First-principles data

MgZn2O3 (P-3m1) by DFT-PBE (remark: doubtful: it includes the strain energy of another functional's geometry) => configurational energy relative to the ordered C2/m structure containing 50% unlike pairs 2.425 meV atom⁻¹
orthorhombic perovskite TiBaO₃, -4.5% biaxial strain parallel to (010) by GW (G₀W₀@PBE) => calculated energy gap 3.87 eV [experiment: unstrained TiBaO3 (tetragonal, P4mm): band gap 3.2 eV]
magnesium nickel oxide MgNi₂O₃ (#164), -2% biaxial strain parallel to (0001) by rigid-ion Morse (force field) (remark: without LO-TO splitting) => highest optical phonon frequency at Γ 737 cm^-1
Pd-Fe compound Pd₃Fe (#139) by rSCAN (remark: doubtful: it includes the strain energy of another functional's geometry) => total energy with respect to the Pm-3m structure 2.45 meV atom⁻¹
magnesium zinc oxide Mg₄Zn₃O₇ (#44) by MACE-MPA-0+D3(BJ) (machine-learned potential) => formation enthalpy -2.34 eV atom⁻¹
gallium aluminum nitride Ga₃AlN₄ (#6), pressure: 4 GPa by DFT (LDA) => calculated minimum direct band gap 2.736 eV [experiment: Ga3AlN4 (alloy, P63mc): band gap 3.95 eV (film, 106 nm, 300 K, spectroscopic ellipsometry)]
Co2SiO4 (Fd-3m) by DFT-PBEsol => magnetic moment 0.86 μB per atom
Cu3Zn2S5 (I4/mmm) by SevenNet-l3i5 (machine-learned potential) => formation enthalpy -0.22 eV atom⁻¹
rock salt NaBr (#225), -3.6% biaxial strain parallel to (001) by LAK => average electron effective mass 0.33 m_e
SiS₂ (#14) by B3LYP => calculated minimum direct band gap 4.635 eV
B19 CdAu (#51) by PET-MAD-S 1.6 (machine-learned potential) => formation enthalpy -0.21 eV atom⁻¹ [experiment: CdAu (phase not stated): formation enthalpy -9.28 kcal/mol (298.15 K)]
silver gold nitride AgAu₂N (#123), +0.5% biaxial strain parallel to (001) by PET-OMat-S (machine-learned potential) => frequency of the lowest Γ-point optical mode (negative values denote imaginary frequencies) 22.96 cm^-1
calcium cerium iron oxide CaCeFe₂O₆ (#155), pressure: 2 GPa by DFT-PBEsol => magnetic moment 0.53 μB per atom
VNbC2 (P-6), on the lattice of TaNbC2 by DFT-r2SCAN => average nearest-neighbor distance 2.129 Å, avg. 1NN shell distance (V site) 2.142 Å
MoSeTe (#186), +1% biaxial strain parallel to (0001) by rev-vdW-DF2 => strain energy per atom 2.313 meV atom⁻¹, average in-plane normal stress (+ tensile, − compressive) 1.698 GPa
cubic CsPbBr3 (Pm-3m), +1.5% biaxial strain in the (001) plane by GW (G₀W₀@PBE) => calculated minimum direct band gap 2.286 eV